{"compound": "löllingite-type RuAs2", "system": "pressure: 4 GPa", "method": "PET-OMat-S+D3(BJ) (machine-learned potential)", "volume [Å3/atom]": 16, "experiment": "RuAs2 (Pnnm) at ambient pressure: volume = 16.61 Å³/atom (diffraction)"}
{"compound": "Li4SeS", "space_group": "#166", "system": "(1,1) superlattice", "method": "GW (G0W0@PBE)", "calculated band gap Eg [eV]": 4.5}